Computed values

GGA-PBE gives ordered In0.2Al0.8P0.6As0.4 (space group R3m, No. 160) ((0001) biaxial strain, ε_∥ = +2.4%, ε_⊥ = 0) a calculated band gap of 1.43 eV. GGA-PBEsol gives CdIn2Se4 (space group I-42m, No. 121) (-1.2% (001) biaxial strain) a calculated band gap of 0.68 eV. In the lab, unstrained CdIn2Se4 (P-42m) shows a band gap of 1.55 eV (photocurrent spectral response in a photoelectrochemical cell). PBE+D3 gives AgCuBr2 (space group P-4m2, No. 115) (cell parameters taken from AgCuCl2) (remark: doubtful: it relaxed to a cell whose proportions differ from the given one's by over 8%) a calculated band gap of 0.56 eV. TPSS predicts that Sb2Se8I (space group I422, No. 97) has a calculated band gap of 0.00 eV.